Computed values

- ordered Zr₀.₃₇₅Hf₀.₆₂₅Si (Pm): PET-MAD-S 1.6 (machine-learned potential) compression modulus 136 GPa
- ordered Ta₀.₅Nb₀.₅Pd₃ (P-6m2), under biaxial strain of -2% in the (11-20) plane: BEEF-vdW N(E) within ~0.2 eV of EF 0.566 states/eV per atom
- HfCoGa2 (Cmcm), +2% biaxial strain in the (100) plane, other dimensions held: DFT-HSE06 N(E) within ~0.2 eV of EF 0.330 states/eV per atom
- Cs₃AsO₂S₂ (Imm2): DFT-PBEsol (remark: doubtful) harmonic mean of the directional hole effective masses 1.545 m_e
- Fe₄Ni₅Pt (Amm2): DFT-PBEsol magnetic moment per atom 1.38 μB per atom
- VBr₂I (Ama2), two-up, two-down spin sequence: r2SCAN+D3(BJ) maximum local spin moment 1.820 μB, relative energy (FM start = 0) 20.63 meV per V atom
- strontium gallate (SrGa₂O₄) (Pnma): DFT-HSE06 calculated minimum direct energy gap 4.642 eV
- AgAlSe2 (P3m1): DFT-HSE06 calculated energy band gap 1.89 eV [expt.: AgAlSe2 (chalcopyrite, I-42d): band gap = 2.55 eV]
- HfNbCrN₃ (C2/c): MS-PBEl N(E) within ~0.4 eV of EF 0.369 states/eV per atom, electron spin polarization in an energy window around EF 24.93 %, maximum local spin moment 2.754 μB
- MgCdHg₂Se₄ (Pmm2): DFT-PBEsol E_form -0.53 eV atom⁻¹
- SrMoO3 (Imma), -1.6% biaxial strain in the (001) plane: DFT-r2SCAN lattice parameter along the a axis 5.525 angstrom, lattice parameter b 7.813 angstrom, lattice constant c 5.702 angstrom, ρ 6.248 g cm⁻³, ⟨dNN⟩ 2.115 angstrom, shortest Sr nearest-neighbour distance 2.675 angstrom [expt.: unstrained SrMoO3 (perovskite, Pm-3m): density = 6.12 g/cm³ (from unit-cell volume)]
- Cs₂TlCl₅ (I4mm), uniaxial strain ε = +0.75% along [110]: r2SCAN0 cell volume per atom 36.8 Å³ per atom [expt.: unstrained Cs2TlCl5 (Pnma): volume = 32.49 Å³/atom (diffraction)]
- MgAuSb (F-43m), under biaxial strain of -1% in the (001) plane: PET-OMAD-S (machine-learned potential) (remark: without LO-TO splitting) top zone-centre optical mode 204 cm-1
- GeSn₈C (R3m): DFT-PBEsol cell volume per atom 29.7 Å³ per atom
- Ni₇Al₂ (P-3m1): BEEF-vdW (remark: doubtful: it includes the strain energy of another functional's geometry) E_form -0.31 eV atom⁻¹
- Ba₂NiPtRu₂Ge₄ (P-4m2), under biaxial strain of +0.75% in the (001) plane: DFT-PBEsol calculated energy band gap 0.00 eV
- BaHSeBr (P6₃mc): DFT-PBEsol harmonic mean of the directional hole effective masses 1.478 m_e, elastic modulus C11 24.21 GPa, elastic modulus C12 27.94 GPa, elastic modulus C13 10.21 GPa, elastic modulus C33 13.39 GPa
- KH₂PO₃Se (Cm): GW (G₀W₀@PBE) calculated minimum direct energy gap 6.618 eV
- Co₂PtPd (P4/mmm), [001] axis strained by +1%, remaining dimensions unchanged: DFT-r2SCAN N(E) within ~0.2 eV of EF 0.785 states/eV per atom, electron spin polarization in an energy window around EF -62.85 %, maximum local spin moment 2.171 μB, orbital magnetic moment μL of the most magnetic species 0.103 μB, uniaxial stress (tension positive) 2.897 GPa
- Hf2RuNiBi2 (I-42d): DFT-r2SCAN compression modulus 131 GPa
- Mg₂Hg₂Zn₃S₇ (Cm): DFT-PBEsol calculated energy band gap 1.31 eV
- MnFeRhGe (F-43m), -0.8% biaxial strain in the (111) plane: PBEsol+DMFT largest long-lived d-shell local moment in the paramagnetic state 3.425 μB, largest unscreened (instantaneous) d-shell local moment 3.610 μB
- WCrO6, sheet, on the lattice of WMoO6: LDA+U (remark: doubtful) IP 9.11 eV
- Y₃IrAl₃SnGe (P-6): DFT-r2SCAN lattice parameter along the a axis 7.113 angstrom, lattice constant c 4.262 angstrom, ρ 6.503 g cm⁻³, ⟨dNN⟩ 2.774 angstrom, shortest Ge nearest-neighbour distance 2.831 angstrom, first-shell Ge bond distance (max.) 2.991 angstrom
- gadolinium ditelluride (GdTe₂) (P4/nmm): PET-OMat-S (machine-learned potential) cell volume per atom 30.0 Å³ per atom
- Ti6CrSb2 (Amm2), +1% uniaxial strain along [001]: WC calculated energy band gap 0.00 eV
- Zr₃SSe₂Te₃ (P3m1): r2SCAN+rVV10 N(E) within ~0.2 eV of EF 0.182 states/eV per atom
- FeCo₃B₂ (Fmm2): DFT-PBEsol magnetic moment per atom 0.81 μB per atom
- Th2FeSnN2As2 (P-4m2): HSE12s calculated energy band gap 0.00 eV
- calcium orthotellurate (Ca₃TeO₆) (R-3): DFT (LDA) cell volume per atom 12.8 Å³ per atom
- Ba₂IrO₄ (I4/mmm), under biaxial strain of -1% in the (001) plane: DFT-PBEsol cell volume per atom 14.8 Å³ per atom
- stannic oxide (SnO₂) (Fd-3m), shear strain of +4.5% between the [110] and [001] directions: DFT-PBEsol strain energy 6.713 meV per atom, shearing stress 3.195 GPa